r2SCAN+rVV10 gives BiAu3I6 in P-31m a D_calc of 6.80 g/cm^3, a signed distance to the hull of all other phases (positive above) of 33 meV/atom and an atomization energy per atom of 2.46 eV per atom.
r2SCAN+rVV10 gives EuI₂ in P2₁/c a net spin moment of 2.3 Bohr magnetons per atom.
DFT (r2SCAN) gives LaRh₂As₂ in P4/nmm a D_calc of 8.81 g/cm^3, a signed distance to the hull of all other phases (positive above) of -10 meV/atom, an atomization energy per atom of 5.18 eV per atom and a DOS(EF) of 0.52 per eV per atom.
r2SCAN+D4 predicts that C₅N₃Cl₃ in Cmcm has a net spin moment of 0.0 Bohr magnetons per atom.
DFT (PBE) predicts that Ta₂ReRuSb₂ in I4̄2d has a net spin moment of 0.0 Bohr magnetons per atom.
r2SCAN+rVV10 predicts that Rb₂PtS₅ in P2₁/m has a theoretical min. direct gap of 1.18 eV.
DFT (r2SCAN) gives Li₂FeS₂ in P3m1 a net spin moment of 0.0 Bohr magnetons per atom.
DFT (PBE) gives Lu₂MgGeO₆ in P2₁/c a D_calc of 8.19 g/cm^3, a signed distance to the hull of all other phases (positive above) of 35 meV/atom and an atomization energy per atom of 6.03 eV per atom.
DD-RSH-CAM with spin-orbit coupling predicts that CaZn₂N₂ in P6₃/mmc has a theoretical minimum direct energy gap less the fundamental gap with the dielectric-dependent range-separated hybrid DD-RSH-CAM of 0.00 eV.
DFT (PBE) predicts that TmMgZn in P6̄2m has a D_calc of 6.48 g/cm^3 and a DOS(EF) of 0.68 per eV per atom.
DFT (PBE) gives ZrMoNi₂Ga₂ in P6̄2m a D_calc of 8.30 g/cm^3, a signed distance to the hull of all other phases (positive above) of 102 meV/atom, an atomization energy per atom of 4.91 eV per atom and a DOS(EF) of 0.74 per eV per atom.
DFT (LDA) gives Ti₄C₃N in Pm3̄m a formation energy per atom of -1.3 eV per atom.
DFT (r2SCAN) predicts that CaYb₂I₆ in P4₂/m has a volume per atom of 58 Å³ per atom.
DFT (PBE) gives Na3VS4 in I-43m a volume per atom of 22 Å³ per atom. When Na3VS4 (P-421c) is measured, the volume is 22.65 Å³/atom (293 K, diffraction).
optB86b-vdW gives Cu2Br3Cl in P1 a theoretical min. direct gap of 0.34 eV.
DFT (r2SCAN) predicts that Hf₂Zr₃Sb₃ in P6₃/mcm has a largest local moment of 0.21 μB, a saturation magnetic polarisation Js of 0.08 T, a Fermi-level spin polarization magnitude of 24 % and a FM stabilisation energy against the most favourable competing order of 8 meV per magnetic atom.
DD-r2SCANH with spin-orbit coupling predicts that ScGa₃N₄ in Pm3̄m has a theoretical bandgap energy of 1.4 eV.
DFT (r2SCAN) predicts that SrSiO₃ in Pna2₁ has a theoretical bandgap energy of 5.5 eV.
r2SCAN+U gives MnO in Pmmn a theoretical bandgap energy of 0.9 eV. Experimentally, MnO (manganosite, Fm-3m) has a band gap of 3.6 eV.
r2SCAN+rVV10 predicts that BaCu₂ThSe₄ in P3̄m1 has a theoretical bandgap energy of 0.2 eV.
PBEsol+DMFT at 600 K, paramagnetic gives Na₂Tl₃MnO₄ in P1 (double counting: following, kelvin: 600) an Eg (DMFT, paramagnetic) of 1.8 eV, a maximum persistent local magnetic moment along one axis in the paramagnetic state (DMFT) of 3.9 μB and a maximum instantaneous local moment along a single axis (DMFT) of 3.97 μB.
DFT (PBE) gives Ru₃IrSi₂ in P4/mmm a net spin moment of 0.0 Bohr magnetons per atom.
r2SCANh gives Lu₂CdSnO₆ in Cm a net spin moment of 0.0 Bohr magnetons per atom.
DFT (r2SCAN) predicts that LiCrTe₂ in Fd3̄m has a D_calc of 5.52 g/cm^3, a signed distance to the hull of all other phases (positive above) of 34 meV/atom and an atomization energy per atom of 3.12 eV per atom.